Crystal & Space group & System & Theory & Remark & Result & experimental value \\
\hline
O$_4$TaW & Cmmm & - & DFT (PBE) & - & E$_f$ -2.2 eV atom⁻¹ & - \\
BaHf$_2$O$_6$Sn & P4/mmm & - & SevenNet-0 (machine-learned potential) & - & E$_f$ -2.9 eV atom⁻¹ & - \\
GeO$_6$Si$_2$ & C222 & biaxial ε$_∥$ = -2%, (001) plane & PET-OMAD-S (machine-learned potential) & - & cell volume per atom 14 A^3/atom & - \\
AlCu$_2$GaO$_4$ & C2/m & - & MACE-MPA-0+D3(BJ) (machine-learned potential) & - & E$_f$ -1.8 eV atom⁻¹ & - \\
AuLiSb & P$\bar{4}$3m & - & r2SCAN meta-GGA & - & density of states within about 0.4 eV of the Fermi energy 0.429 states/eV per atom; total-energy difference E − E(ordered F$\bar{4}$3m) 94.90 meV per atom & - \\
AlGaSe$_8$V$_2$ & C2 & biaxial ε$_∥$ = +1.5%, (001) plane & CHGNet 0.3.0 (machine-learned potential) & - & elastic strain energy 0.647 meV per atom; mean in-plane stress (negative in compression) 0.246 GPa & - \\
Pb3S2Te & I4/mmm & - & DFT-LDA & - & lattice parameter along the a axis 4.289 Å; lattice parameter c 18.03 Å; mass density 8.144 g/cm^3; average nearest-neighbor distance ⟨d$_{NN}$⟩ 2.919 Å & - \\
Cd$_2$CrPt$_2$V & Cm & - & optB88-vdW & - & density of states within about 0.4 eV of the Fermi energy 0.921 states/eV per atom; highest spin magnetic moment among all atomic sites 3.492 μ_B & - \\
Li9Si4 & P63/mmc & - & MACE-MPA-0 (machine-learned potential) & without LO-TO splitting & highest phonon wavenumber at q = 0 (without LO–TO splitting) 477 1/cm & - \\
ordered NbS$_{0.25}$Se$_{1.75}$ & P3m1 & - & DFT-LDA & doubtful & density of states within about 0.4 eV of the Fermi energy 0.700 states/eV per atom & - \\
MoO$_9$W$_2$ & Cmmm & biaxial ε$_∥$ = +1.2%, (001) plane & DFT (PBEsol) & doubtful: the gap is so narrow that the bands may be inverted & directionally averaged hole effective mass (harmonic mean) 1.868 m_0 & - \\
alpha-cesium chloride & Pm$\bar{3}$m & +1.5% (001) biaxial strain, out-of-plane dimension fixed & DFT-LDA & without LO-TO splitting & highest phonon wavenumber at q = 0 (without LO–TO splitting) 103 1/cm & CsCl (Pm-3m): highest zone-centre phonon = 101 cm⁻¹ (film, far-infrared transmission) \\
Li6NiCl8 & Fm-3m & - & DFT (PBE) & - & cell volume per atom 18 A^3/atom & - \\
NbSi$_4$Ti$_3$ & Pmmm & - & DFT (PBE) & - & cell volume per atom 15 A^3/atom & - \\
WAs$_2$ (tungsten diarsenide) & I4/mmm & - & r2SCAN+rVV10 & doubtful: it relaxed to a cell whose proportions differ from the given one's by over 8% & density of states within about 0.2 eV of the Fermi energy 0.701 states/eV per atom; Fermi-surface average of v$_F$ 5.197 10⁵ m/s & - \\
Hf$_2$O$_8$TiZr & P2 & biaxial ε$_∥$ = +1%, (001) plane & DFT (PBEsol) & - & cell volume per atom 13 A^3/atom & - \\
Ti2PtNiSn2 & R3m & - & DFT (PBE) & - & cell volume per atom 19 A^3/atom & - \\
Ba2HfPbO6 & P4/mmm & - & DFT (PBE) & - & lattice parameter along the a axis 4.271 Å; lattice parameter c 8.524 Å; mass density 8.076 g/cm^3; average nearest-neighbor distance ⟨d$_{NN}$⟩ 2.288 Å; shortest Ba nearest-neighbour distance 3.000 Å; d$_{max}$ from Ba to its first coordination shell 3.034 Å & - \\
TiMoN2 & P63/mmc & - & AM05 & - & cell volume per atom 10 A^3/atom & - \\
GeScInSe4 & I-4m2 & +3% biaxial strain in the (001) plane & PET-MAD-S 1.6 (machine-learned potential) & - & elastic strain energy 17.57 meV per atom; mean in-plane stress (negative in compression) 3.597 GPa & - \\
MgGeN$_2$ (magnesium germanium nitride) & P2$_1$/c & biaxial ε$_∥$ = -1%, (010) plane & revTPSS & - & m$_e$* 0.24 m_0 & - \\
ordered Ta$_{0.5}$Nb$_{0.5}$Ni$_3$ & Pmm2 & biaxial ε$_∥$ = -0.75%, (100) plane & WC & - & density of states within about 0.2 eV of the Fermi energy 0.643 states/eV per atom & - \\
AsO$_3$Tl$_3$ & R3m & - & MACE-MPA-0 (machine-learned potential) & - & E$_f$ -1.0 eV atom⁻¹ & - \\
defect chalcopyrite cadmium gallium telluride & - & - & GLLB-SC & - & directionally averaged hole effective mass (harmonic mean) 0.260 m_0 & - \\